DFT results

rhombohedral Mg2Cd3Se5 (space group No. 160) was studied in B1WC, where its calculated E_gap equals 1.98 eV.
orthorhombic Nb8AsP7 (space group No. 35) (biaxially strained by -0.8% in the (010) plane) was studied in HSE12s, where its strain energy per atom equals 2.232 meV per atom and its average in-plane normal stress (+ tensile, − compressive) equals -2.856 GPa.
Within PET-OMat-S (machine-learned potential), monoclinic Hf2ZrIr6Pt3 (space group No. 12) is found to have a frequency of the lowest Γ-point optical mode (negative values denote imaginary frequencies) of 84.41 cm^-1.
trigonal RbYTe2 (space group No. 164) was studied in SG4, where its compression modulus equals 29 GPa.
Measurements on unstrained SnCl2 (Pnma) find a band gap of 3.9 eV (300 K, diffuse reflectance). Within DD-RSH-CAM, SnCl2 (space group C2/m) (-1.2% biaxial strain in the (100) plane) is found to have a calculated E_gap of 3.42 eV.
Within DFT (r2SCAN), cubic TiNiCuAl (space group No. 216) (remark: without LO-TO splitting) is found to have a highest Γ-point phonon frequency of 317 cm^-1.
tetragonal Hf5ScRu4Ga2 (space group No. 139) was studied in DFT (PBEsol), where its formation energy per atom equals -0.62 eV atom⁻¹.
Within DFT (PBEsol), monoclinic Cs2Cd2SSe2 (space group No. 12) is found to have a calculated E_gap of 1.36 eV.
orthorhombic GaAlB2As4 (space group No. 38) was studied in TASK, where its electron effective mass equals 0.22 mₑ.
B5Bi2As2Sb (space group R3m) was studied in DFT (r2SCAN), where its crystal density equals 7.145 g/cm³, its average nearest-neighbour interatomic distance equals 2.169 Å, its a-axis lattice constant equals 3.653 Å, its c-axis lattice parameter equals 44.87 Å and its average Bi-site bond length (4 nearest neighbors) equals 2.311 Å.
Measurements on TlCl (cubic, Pm-3m) find a density of 7 g/cm³ (293 K). Within r2SCAN+rVV10, orthorhombic TlCl (space group No. 63) is found to have a crystal density of 6.781 g/cm³, an average nearest-neighbour interatomic distance of 2.966 Å and a mean Cl–neighbor distance (7 nearest neighbors) of 3.275 Å.
Within BEEF-vdW, HfPd3Au2 (space group Cmmm) is found to have a volume per atom of 17.2 Å3/atom.